OsSb₂ [Pnnm, orthorhombic]
functional: optB86b-vdW
lattice constant a: 5.989 Å
lattice constant b: 6.736 Å
lattice constant c: 3.235 Å
measured: a = 5.938, b = 6.696, c = 3.204 Å (298 K, diffraction, on the paper's own axes)

CaTaO₂N [Pmc2₁, orthorhombic]
functional: HSE06+D3
computed band gap: 2.61 eV
measured: CaTaO2N (orthorhombic perovskite, Pnma): band gap = 2.4 eV (powder, diffuse reflectance)

BiCuOSe [P4/nmm]
functional: vdW-DF-cx
lattice constant a: 3.912 Å
lattice constant c: 8.909 Å
measured: a = 3.921, c = 8.913 Å (298 K)

SrCd2Sb2 [P-3m1]
functional: DFT (r2SCAN)
cohesive energy: 2.46 eV per atom

griceite (LiF)
functional: LAK
volume: 8.0 Å³/atom
measured: volume = 8.17 Å³/atom (diffraction)

cubic V₃Si
functional: vdW-DF2
energy of formation: -0.27 eV/atom
measured: formation enthalpy = -150.7 kJ/mol (cubic)

L21 Rh₂MnGe
functional: rev-vdW-DF2
volume: 13.7 Å³/atom

InTe [Fm-3m]
functional: revPBE
remark: the same as without the splitting, since it is a metal in revPBE
highest phonon at Γ with LO-TO splitting: 70.8 cm⁻¹

spinel ZnFe₂O₄
functional: r2SCAN+D3
remark: the highest of several; with HSE06's ε∞
LO phonon at Γ: 661 cm⁻¹

BaLa₂ZnO₅ [I4/mcm, tetragonal]
functional: DFT (LDA)
computed least direct gap: 3.35 eV

corundum-type Cr₂O₃
functional: RPBE
spin moment of Cr: 2.30 μB
measured: ordered moment = 2.76 μB (for Cr, extrapolated to 0 K)

KInS2 [C2/c]
functional: hybrid DFT (HSE06)
lattice constant a: 11.115 Å
lattice constant b: 11.113 Å
lattice constant c: 15.144 Å
cell angle β: 100.92 degrees